DFT results

DFT (PBEsol) gives InSnIBr2 [C2/m] a V/N of 36.5 Å^3/atom.
r2SCAN meta-GGA predicts that MgHg2Te3 [Cmc21] has a V/N of 34.9 Å^3/atom.
DFT-LDA predicts that TiMo2AlC2 [P63/mmc] has a V/N of 11.6 Å^3/atom.
r2SCAN meta-GGA predicts that CaPtMnSi2 [I-4m2] has a V/N of 17.2 Å^3/atom.
PET-MAD-S 1.6 (machine-learned potential) gives Cd2SnGeAs4 [I-42m] a V/N of 26.8 Å^3/atom.
HSE06 hybrid DFT predicts that Nb3Si5As [C2] has a V/N of 14.7 Å^3/atom.
HSE06 hybrid DFT gives Rh4Ni [I4/m] (at 5 GPa) a V/N of 12.7 Å^3/atom.
DFT (PBEsol) gives BaSrAg2Ga2 [P-3m1] a V/N of 26.3 Å^3/atom.
r2SCAN meta-GGA gives Au5SiP [P4/mmm] a V/N of 17.8 Å^3/atom.
PET-OMAD-S (machine-learned potential) predicts that ordered Ge0.4375Si0.5625 [R3m] has a V/N of 21.1 Å^3/atom.
In experiments on PdSe (P42/mbc), the volume is 19.50 Å³/atom (153 K, diffraction). r2SCAN meta-GGA gives PdSe [P4_2/mmc] a V/N of 21.9 Å^3/atom.
HSE06 hybrid DFT gives CaScLi2Ga2 [P-3m1] (+1.5% biaxial strain in the (0001) plane) a V/N of 21.5 Å^3/atom.
TPSSh gives ordered MgSe0.25Te0.75 [Pmn2_1] a V/N of 32.0 Å^3/atom.
r2SCAN+SOC predicts that NbAu [P4/mmm] has a V/N of 17.3 Å^3/atom.
r2SCAN meta-GGA gives WAg8 [I4/mmm] a V/N of 17.2 Å^3/atom.
r2SCAN+D3(BJ)-ATM gives CsAlSe2 [Ama2] a V/N of 37.5 Å^3/atom.